vdW-DF-cx gives trigonal RhTeBr (space group P-3m1, No. 164) a V/N of 24 A^3/atom.
r2SCAN meta-GGA gives cubic ordered Sr0.5Ca0.5Pd (space group Fm-3m, No. 225) a density of 6.01 g/cm³, a formation energy ΔEcp relative to the most competing phases of 70 meV per atom, a cohesive energy of the solid of 3.59 eV per atom and a DOS(EF) of 0.34 per eV per atom.
r2SCAN+U ΔSCF estimate gives rhombohedral KBa4B3N6 (space group R-3m, No. 166) (site: Ba2) a Eu²⁺ 5d level depth below the CBM (est.) of 0.32 eV.
HSE06 hybrid DFT predicts that orthorhombic CuZn2AlTe4 (space group Pnma, No. 62) has a calculated smallest direct gap of 2.22 eV.
In the lab, ZrNBr (Pmmn) shows a volume of 21.37 Å³/atom (diffraction). r2SCAN+D4 gives rhombohedral zirconium nitride bromide (space group R-3m, No. 166) a V/N of 19 A^3/atom.
DD-RSH-CAM with spin-orbit coupling predicts that cubic Pb2ZnTeO6 (space group Fm-3m, No. 225) has an offset of the lowest direct gap above the band gap calculated with DD-RSH-CAM of 0.57 eV.
a learned potential, which relaxed it where DFT didn't gives tetragonal Os4Ga2Al2Si (space group I4/mmm, No. 139) a volume of the structure optimised with an ML potential alone of 13.42 A^3/atom, a ΔEf (MLIP-only relaxation) of -0.274 eV per atom and an energy relative to competing phases after MLIP-only relaxation of 90 meV per atom.
r2SCAN meta-GGA gives orthorhombic CoGa3 (space group Cmcm, No. 63) a max. atomic moment of 0.71 μ_B, a magnetization of 0.00 T, a magnitude of the spin polarization at the Fermi level of 0.0 % and an energy by which FM order is favored over the best competing order of -16 meV per magnetic atom.
DFT (PBEsol) gives −0.5%-strained Si-polar 3C-SiC(111) with adsorbed fluorine an E_graft of -1.12 eV per site.
r2SCAN+rVV10 gives monoclinic ordered In0.5Al0.5F2 (space group C2/c, No. 15) a calculated smallest direct gap of 3.02 eV.
HSE06 multiphonon and radiative capture in SRH statistics gives a 10 nm layer of Ga19In17N36:Ca a log10 of the Shockley–Read–Hall lifetime of -6.00 s.
r2SCAN meta-GGA predicts that AlN: AlN with 2 C and 1 H added, structure 24d66e has an energy difference ΔE with respect to the starting configuration of -4.80 eV.
r2SCAN+rVV10 gives a (110) slab of tetragonal ordered Cd0.5Zn0.5O (space group I-42d, No. 122) a VBM depth below vacuum of 5.8 eV.
DFT (PBE) predicts that a (0001) slab of hexagonal KZnSb (space group P63/mmc, No. 194) has an E_surf of 0.3 J m-2.
r2SCAN meta-GGA gives a (100) slab of tetragonal Rh3P2 (space group P-4m2, No. 115) a work function φ of 4.6 eV.
As measured, ZnCO3 (R-3c) has a density of 4.43 g/cm³ (calcite type). r2SCAN+rVV10 gives smithsonite (zinc(II) carbonate) a density of 4.51 g/cm³, a formation energy ΔEcp relative to the most competing phases of -127 meV per atom and a cohesive energy of the solid of 5.21 eV per atom.
DFT (PBEsol) predicts that Hf3WC4 (space group Pm-3m) has an E_form of -0.7 eV per atom.
VASP (PBEsol with hybrid band edges) predicts that ZnTe doped to 10^16.8 cm⁻³ with phosphorus, grown at 750 °C in 10^0 bar of hydrogen with the anion chemical potential a fraction 0.5 of the way from the anion-poor to the anion-rich limit, and subsequently annealed at 400 °C (remark: in holes, at the solubility limit) has a log10 doping limit (cm⁻³) of 18.39.
r2SCAN+rVV10 predicts that BiIO6 (space group R3) has an E_exfol of 15.1 meV/Å².
RPBE gives a (10-10) slab of hexagonal HoRu3B2 (space group P6/mmm, No. 191) a RPBE activation energy for N2* dissociation of 1.33 eV, a RPBE activation energy for N2 dissociation from the gas phase of 0.18 eV, a DFT-RPBE energy of side-by-side N2 dissociation products of -0.92 eV, a RPBE transition-state energy for N2 dissociation of 0.18 eV and a RPBE molecular adsorption energy of N2 of -1.15 eV.
PET-MAD (on structures that it relaxed, not DFT) gives a (20-21) slab of hexagonal ScNi3Os3P4 (space group P-6, No. 174) a MLIP activation barrier Ea for CO dissociation from the gas phase at MLIP-optimized geometries of 0.00 eV and an energy barrier for CO(ads) dissociation from a machine learning force field (MLFF), with structures optimised by the same model of 2.79 eV.
r2SCAN+rVV10 predicts that orthorhombic Ba5Pd3Sn2 (space group Cmcm, No. 63) has a V/N of 34 A^3/atom.
r2SCAN+rVV10 predicts that hexagonal YInF6 (space group P-6, No. 174) has an effective hole mass mh* along the direction of largest mass of 11.43 m₀, a splitting between the top two valence bands at the VBM of 0.26 eV, a minimum CB to CB+1 separation ΔE_min around the CBM of 3.69 eV, a smallest separation ΔE_min to the next band for near-edge hole states of 0.05 eV, a magnitude of the exchange splitting of the conduction band edge of 0.00 eV and an absolute VBM offset between spin channels of 0.00 eV.
VASP (PBE+U) gives the Ca impurity in 700-nm-thick Ga16In20N36 with a doping density of 1 × 10¹⁸ cm⁻³ a transition level referenced to the VBM of 0.4833 eV, a log10 of the Shockley–Read–Hall lifetime of -9.20 s, a voltage under open-circuit conditions of 1.05 V and a log₁₀ Jd of -17.4 A/cm².
r2SCAN+rVV10 gives monoclinic RaBeSe2 (space group C2/c, No. 15) a density of 6.14 g/cm³ and a cohesive energy of the solid of 4.31 eV per atom.
an optimally tuned hybrid (PBE-based) gives Rb3NaMg4H12 (space group Im-3m) a SR exact-exchange weight from optimal tuning of 42.1 % and a spread of the Wannier function used for tuning of 1.64 Å².
DFT (PBEsol) gives tetragonal CeZrSb (space group I4/mmm, No. 139) a f-electron excitation energy to the unoccupied bands in the Hubbard-I approximation of 1.6 eV.
PET-MAD corrected by r2SCAN, by classical dynamics predicts that orthorhombic SrPbO3 (space group Pnma) (element: O, temperature: 1200, vacancies: 2) has an Arrhenius activation energy of oxygen diffusivity with 2% of oxygen sites unoccupied from MD simulations using a DFT-corrected machine-learning potential of 0.55 eV.
In experiments on LiInTe2 (I-42d), the density is 4.87 g/cm³ (tetragonal). r2SCAN+rVV10 gives chalcopyrite lithium indium ditelluride (space group I-42d, No. 122) a density of 4.79 g/cm³, a formation energy ΔEcp relative to the most competing phases of -46 meV per atom and a cohesive energy of the solid of 3.07 eV per atom.
DFT (PBEsol) gives solute Tl in host Cu (T = 800 °C, −0.5 GPa applied) (remark: positive pressure is hydrostatic tension) an exchange barrier Eex of 0.296 eV, a relaxation volume per solute atom of 11.5 Å3 and a hopping attempt frequency of 2.31 THz.
HSE06 hybrid DFT gives monoclinic PtS6Cl2 (space group P21/c, No. 14) a calculated bandgap energy of 2.8 eV.
Our DFT code (LDA) gives Sb in Cu at 350 °C and −1.5 GPa (remark: positive pressure is hydrostatic tension) a solute–vacancy pair binding energy (E_bind) of 0.608 eV, an exchange barrier Eex of 0.494 eV, an activation energy for solute diffusion of 1.73 eV and a common logarithm of the diffusion constant of the solute in cm²/sec of -16.04.